Formula, Symmetry, Theory, Result, lab value
Ni3Pt2Ga8, Cmmm, DFT (r2SCAN), states at the Fermi level per eV per atom of its element (Ni 3d) 0.50; states at the Fermi level per eV per atom of its element (Pt 5d) 0.21; states at the Fermi level per eV per atom of its element (Ga 4s) 0.060; states at the Fermi level per eV per atom of its element (Ga 4p) 0.26, -
Pr3Ni6Si2, Im-3m, DFT (r2SCAN), "electrons per atom (filled shells, Pr 5d) 2.5; band centre from the Fermi level (filled shells, Pr 5d) -2.50 eV; electrons per atom (filled shells, Ni 3d) 8.9; band centre from the Fermi level (filled shells, Ni 3d) -2.01 eV; electrons per atom (filled shells, Si 3p) 3.1; band centre from the Fermi level (filled shells, Si 3p) -3.41 eV", -
TlZnSbCl6, P312, r²SCAN+rVV10, field gradient Vzz (Sb) 0.79 ×10²¹ V/m²; field gradient's asymmetry (Sb) 0.00; quadrupole coupling size (Sb) 10.4 MHz; highest NQR line (Sb) 3.12 MHz; field gradient Vzz (Cl) -9.65 ×10²¹ V/m²; field gradient's asymmetry (Cl) 0.55, -
FrK2Ag3P2, R-3m, r²SCAN+rVV10, field gradient Vzz (Ag) -21.2 ×10²¹ V/m²; field gradient's asymmetry (Ag) 0.03; field gradient Vzz (P) 1.00 ×10²¹ V/m²; field gradient's asymmetry (P) 0.00, -
CuZnF5, C2/c, DFT (r2SCAN), mean electron effective mass 3.70 m_e, -
KPdCmO3, C2/m, hybrid DFT (HSE06), computed least direct gap 2.38 eV; computed band gap with spin-orbit coupling 2.18 eV, -
La6N5F, C2/m, DFT (r2SCAN), wavelength (dip in reflectance) 700 nm; reflectance (dip in reflectance) 3 %, -
Cs2MnSnBr6, Fm-3m, r²SCAN+U+rVV10, quadrupole coupling size (Br) 164 MHz; highest NQR line (Br) 82.0 MHz, -
C5H6N6, P2/c, r²SCAN+rVV10, volume 9.4 Å³/atom, "volume = 9.91 Å³/atom (153 K, diffraction)"
YCoB5O10, P21/c, r²SCAN+U, other spins edge below the valence band top 0.10 eV; other spins edge above the conduction band bottom 2.01 eV, -
CuPO4, P21/c, r²SCAN shifted to the HSE06 gap, refractive index at long wavelengths 2.56; electronic permittivity 6.53; refractive index at 589 nm 3.59; birefringence at long wavelengths 0.608; birefringence at 589 nm 1.320; onset of direct absorption at 1 per μm 1.83 eV, -
Tl2BaPaSe4, P2/m, r²SCAN+rVV10, formation energy -1.35 eV/atom, -
Mg2AgAu4Sn, R-3m, DFT (r2SCAN), plasma frequency 7.02 eV; rms Fermi velocity 11.4 ×10⁵ m/s; resistivity times mean free path 11.8 ×10⁻¹⁶ Ω m²; lowest plasma frequency 6.78 eV; highest plasma frequency 7.14 eV; resistivity times mean free path along best axis 11.4 ×10⁻¹⁶ Ω m², -
Cu2CoTi3S8, R-3m, DFT (r2SCAN), states at the Fermi level 0.36 per eV per atom, -
Ag2FeGaO4, P-3m1, r²SCAN+U, nearest neighbours (Ga–O) 2.00 Å; nearest neighbours (Fe–O) 2.03 Å; nearest neighbours (Ag–O) 2.09 Å, -
CaMg2Au8, C2/m, DFT (r2SCAN), absorption of a small sphere in water (400 to 700 nm) 23 μm²/μm³; absorption of a small sphere in water (700 to 1350 nm) 3.2 μm²/μm³, -